Calculations on a sheet of W3TeSe5 with DFT (PBEsol) yield a ⟨dNN⟩ of 2.543 Å, an out-of-plane distance between the outermost atoms of 3.564 Å, a cell length a of 5.723 Å, a mean interatomic distance between tellurium and its 3 nearest neighbouring atoms of 2.705 Å and a mean interatomic distance between selenium and its 3 nearest neighbouring atoms of 2.525 Å.

Calculations on F substituting for O (6-fold site) in tetragonal SrHfO3 (I4/mcm) (1 in 18) with DFT (PBEsol) yield a substitution energy of 1.75 eV.

With DFT (r2SCAN), we obtain for a neutral C vacancy (next to 1 Si) in GeSi2C2Sn (P3m1) (24-atom cell, from the pure elements) a formation energy of 1.23 eV.

With DFT (PBEsol), we obtain for orthorhombic ordered Al0.25Ga0.75Sb0.75As0.25 (Amm2, #38) a calculated electronic band gap of 0.00 eV.

Measurements on CsAu (Pm-3m) find an optical gap of 2.6 eV (optical absorption). With r²SCAN+D4, we obtain for CsCl-type CsAu (Pm-3m) a calculated electronic band gap of 1.39 eV.

With DFT (PBE), we obtain for the (11-20) surface of Pb2SSe (R-3m) (8.5 Å film) an ionization potential of 4.47 eV.

With PET-OMat-S (machine-learned potential), we obtain for orthorhombic W2CrMoO12 (Imm2, #44) a cell volume per atom of 14.0 Å³/atom.

With PBE0, we obtain for orthorhombic Na2MgSeS (I212121, #24) a calculated electronic band gap of 4.20 eV.

With MACE-MPA-0+D3(BJ) (machine-learned potential), we obtain for a neutral native Se interstitial in anticotunnite Cs2Se (24-atom cell, Cs-rich) a formation energy of 3.20 eV.

With DFT (PBEsol), we obtain for Zn-site Y in cubic ZnO (F-43m, #216) (1 in 16) a substitution energy of -3.58 eV.

With PET-OMat-S (machine-learned potential), we obtain for a neutral Al vacancy defect in rhombohedral ScZnAlO4 (R3m, #160) (28-atom cell, from the pure elements) a formation energy of 11.17 eV.

Calculations on a neutral Pt vacancy defect in orthorhombic PtPdGe2 (Pmn21, #31) (32-atom cell) with DFT (PBE) yield a mean outward relaxation of the nearest neighbours around the defect of -0.066 Å and a maximum atomic displacement in the host lattice of 0.170 Å.

With DFT (r2SCAN), we obtain for Mg-site Ga in trigonal MgCu3S2Se2 (P3m1, #156) (1 in 4) a substitution energy of 0.51 eV.

Calculations on Se-site Cl in orthorhombic ordered MoS1.5Se0.5 (Pmm2, #25) (1 in 4) with DFT (LDA) (remark: doubtful) yield a total spin magnetic moment of the cell of 0.061 Bohr magnetons and a largest on-site spin moment of 0.020 Bohr magnetons.

With DFT (PBEsol), we obtain for the hexagonal NaSrAs (10-10) surface (P-62m, #189) (13.5 Å film) a ⟨dNN⟩ of 2.995 Å, a z_max − z_min of the slab's atomic positions of 12.10 Å and a minimum distance between any two atoms of 2.876 Å.

With EAM (force field), we obtain for trigonal AgCuAl3 (P3m1, #156) (remark: without LO-TO splitting) a highest optical phonon frequency at Γ of 288 cm^-1.

Calculations on the tetragonal ZrGeO4 (100) surface (I-4m2, #119) (5.8 Å film) with DFT (PBE) yield an ionization potential of 6.35 eV.

Calculations on a sheet of W2S3Se (Cm) (1 layer) with r²SCAN+rVV10 yield an electron effective mass of 0.38 m0.

Calculations on TiMoP2 (Imm2) with SevenNet-l3i5 (machine-learned potential) yield a formation energy from the elements of -0.97 eV/atom.

With r²SCAN+D3(BJ), we obtain for a neutral S vacancy (site 7 of 7) in Ta3NbS7Se (P3m1) (36-atom cell) (remark: doubtful) a DOS within ~0.4 eV of EF of 0.551 states/eV per atom.

With DFT (PBEsol), we obtain for the (100) surface of TiTaSiGe (Pmmn) (5.4 Å film) (remark: doubtful: it includes the strain energy of another functional's geometry) a γ_surf of 2.18 J/m^2.

Experiment gives BN (F-43m) a volume of 5.91 Å³/atom (diffraction). With DFT (LDA), we obtain for r-BN a cell volume per atom of 8.7 Å³/atom.

Calculations on a neutral Mo antisite on the Se site in cubic MoOSe (P213, #198) (24-atom cell) with DFT (PBEsol) (remark: doubtful: the average over energy may be far from the value at the Fermi level itself, and can even change the other way) yield a DOS within ~0.4 eV of EF of 0.800 states/eV per atom.

Calculations on tetragonal ordered Zn2Ge0.5Si0.5O4 (I-4, #82) with DFT (r2SCAN) yield a calculated maximum bandgap in the neighbourhood of the Fermi energy of 2.973 eV and a calculated HOMO-LUMO energy gap ΔEHL of 2.973 eV.

As measured, undoped GeO2 (rutile, P42/mnm) has a band gap of 4.6 eV (single crystal, spectroscopic ellipsometry). Calculations on O-site Cl in rutile GeO2 (P42/mnm, #136) (1 in 16) with vdW-DF-cx yield a calculated maximum bandgap in the neighbourhood of the Fermi energy of 0.634 eV and a calculated HOMO-LUMO energy gap ΔEHL of 0.000 eV.

Calculations on the rhombohedral LiSn2As2 (11-20) surface (R-3m, #166) (8.0 Å film) with PW91 yield a workfunction of 4.07 eV.

Calculations on orthorhombic Na2TeO3 (Pma2, #28) with DFT (r2SCAN) yield a cell length a of 10.51 Å, a unit cell dimension b of 4.823 Å, a lattice constant c of 3.762 Å, a density of 3.861 g cm⁻³, a ⟨dNN⟩ of 2.014 Å and a minimum distance between any two atoms of 1.890 Å.

Calculations on a neutral Cr antisite on the Li site (site 2 of 3) in orthorhombic Li4MoCrO8 (Amm2, #38) (28-atom cell) with DFT (PBEsol) yield a total spin magnetic moment of the cell of 5 Bohr magnetons and a largest on-site spin moment of 2.074 Bohr magnetons.

Calculations on the trigonal Sn3SeTe2 (10-10) surface (P-3m1, #164) (3.8 Å film) with DFT (PBEsol) yield a workfunction of 4.31 eV.

With DFT (PBEsol), we obtain for orthorhombic TiNbO4 (Pnc2, #30) a magnetic moment per atom of 0.16 μB/atom.

With PET-MAD-S 1.6 (machine-learned potential), we obtain for tetragonal Cs2NaAgF6 (I4/mmm, #139) a cell volume per atom of 17.7 Å³/atom.

Calculations on the hexagonal GaVC2 (11-20) surface (P63mc, #186) (6.6 Å film) with hybrid DFT (HSE06) yield an ionization potential of 4.95 eV.